Compound	Symmetry	Case	Theory	Result	measured
Li2Ag2Sn2Sb3As	Fmm2, No. 42	(100)-plane biaxial strain: -1.6%	PET-OMat-S (machine-learned potential)	E(ε) − E(0) 2.686 meV per atom; mean in-plane stress (negative in compression) -0.975 GPa	-
GaKO2	P63/mmc, No. 194	-	GGA-PBEsol	cell volume per atom 13.8 Å3/atom	GaKO2 (Pbca): volume = 15.07 Å³/atom (diffraction)
CoAgSnSb	Pmn21, No. 31	-	AM05	net magnetic moment μ 0.06 μB/atom	-
VMoC	P3m1, No. 156	(11-20)-plane biaxial strain: -0.5%	r²SCAN	cell volume per atom 11.6 Å3/atom	-
MnPdAsCl	P3m1, No. 156	P = 4 GPa	GGA-PBE	net magnetic moment μ 0.72 μB/atom	-
NbW3Se8	P-6m2, No. 187	constrained to the NbW3S8 lattice	rev-vdW-DF2	average nearest-neighbor distance ⟨d_NN⟩ 2.524 Å; average distance from the Se site to its 3 nearest neighbors 2.524 Å	-
TiNiAl2	Pmc21	on the lattice of TiPtAl2	GGA-PBEsol	calculated band gap 0.00 eV	-
K2AuAlI6	P4/mmm, No. 123	P = 4 GPa	GGA-PBE	cell volume per atom 34.4 Å3/atom	-